How well do first-principles methods describe Co10Ge3O16 (R-3m)?

Volume. Calculations give 10.25 Å³/atom with r2SCAN+U, 10.2 Å³/atom with HSE06, 10.1 Å³/atom with r2SCAN and 10.16 Å³/atom with r2SCAN+U+rVV10. In the lab it is 10.18 Å³/atom (295 K, diffraction).